PET-OMat-S+D3(BJ) (machine-learned potential) gives wolframite-type InNbO4 an average volume per atom of 12.4 Å^3/atom. In the lab, InNbO4 (P2/c) shows a volume of 11.96 Å³/atom (diffraction).
PBEsol predicts that CdS (space group P63mc) has a theoretical band gap of 1.02 eV. Measurements on CdS (cubic, F-43m) find a band gap of 2.41 eV.